Simulation summary

At the MACE-MPA-0 (machine-learned potential) level, double perovskite MgLa2GeO6 (-3% biaxial strain in the (0001) plane) shows a volume of 11.6 A^3/atom.
At the HSE12s level, tetragonal Nb8Au (space group I4/mmm, No. 139) (-2% biaxial strain in the (001) plane) shows a volume of 17.4 A^3/atom.
At the GGA-PBEsol level, CaIrGa6 (space group P4/mmm) shows a volume of 18.7 A^3/atom.
When ScPd3 (Pm-3m) is measured, the volume is 15.63 Å³/atom (diffraction). According to MACE-MPA-0 (machine-learned potential), L12 ScPd3 (space group Pm-3m, No. 221) has a volume of 16.4 A^3/atom.
In the lab, unstrained C18H14N2S4 (P21/c) shows a volume of 11.28 Å³/atom (295 K, diffraction). According to HSE06+D3(BJ), monoclinic C18H14N2S4 (space group P21/c, No. 14) (+0.5% biaxial strain in the (100) plane) has a volume of 11.1 A^3/atom.
According to r²SCAN, Zn2HgSe2Te (space group Cm) has a volume of 26.7 A^3/atom.
At the rev-vdW-DF2 level, triclinic AlTe2 (space group P-1, No. 2) shows a volume of 32.5 A^3/atom.
According to GGA-PBEsol, Lu2Re2C3 (space group C2/m) has a volume of 13.4 A^3/atom.
At the rev-vdW-DF2 level, monoclinic Sn4H8N2S2 (space group C2/c, No. 15) shows a volume of 17.1 A^3/atom.
According to GGA-PBEsol, orthorhombic PdZn4 (space group Immm, No. 71) has a volume of 13.9 A^3/atom.
At the PET-MAD-S 1.6 (machine-learned potential) level, orthorhombic BaSrAu2Sn (space group Imm2, No. 44) (Imm2 order with 47% unlike pairs) shows a volume of 28.9 A^3/atom.
At the r²SCAN level, monoclinic YInC3N6 (space group Cm, No. 8) shows a volume of 12.3 A^3/atom.
Experimentally, HfPt3 (P63/mmc) has a volume of 15.83 Å³/atom (diffraction). According to OFR2, L12 HfPt3 (space group Pm-3m, No. 221) has a volume of 15.8 A^3/atom.
According to r²SCAN, tetragonal CrCo8 (space group I4/mmm, No. 139) has a volume of 11.2 A^3/atom.
At the GGA-PBEsol level, LiAuAl2Se4 (space group I-42m) shows a volume of 23.1 A^3/atom.
According to r²SCAN, CoNiV2Sb4 (space group P-3m1) (+1.5% biaxial strain in the (0001) plane) has a volume of 18.5 A^3/atom.
At the PET-MAD-S 1.6 (machine-learned potential) level, Cd2Pb3SnS6 (space group P3m1) shows a volume of 24.1 A^3/atom.
According to MACE-MPA-0 (machine-learned potential), orthorhombic MgSnZn2O4 (space group Pmm2, No. 25) has a volume of 14.7 A^3/atom.
According to MACE-MPA-0 (machine-learned potential), trigonal Mo4Ru3Ni3 (space group P3m1, No. 156) has a volume of 14.0 A^3/atom.
In experiments on CaTe (Fm-3m) at ambient pressure, the volume is 31.93 Å³/atom (diffraction). According to r2SCAN50, B2 CaTe (at 1.5 GPa) has a volume of 29.0 A^3/atom.
At the r²SCAN level, monoclinic CsTaCl6 (space group C2/m, No. 12) shows a volume of 33.2 A^3/atom.
According to GGA-PBEsol, orthorhombic TiNbCo2Cu (space group Ama2, No. 40) has a volume of 13.2 A^3/atom.
Experimentally, unstrained VTe2 (C2/m) has a volume of 24.47 Å³/atom (diffraction). At the r2SCAN+rVV10 level, hexagonal VTe2 (space group P63mc, No. 186) (+1.5% biaxial strain in the (0001) plane) (remark: doubtful) shows a volume of 26.6 A^3/atom.
At the r²SCAN level, Pd2AlSn (space group P21/c) (-0.8% uniaxial strain along [001]) shows a volume of 17.3 A^3/atom.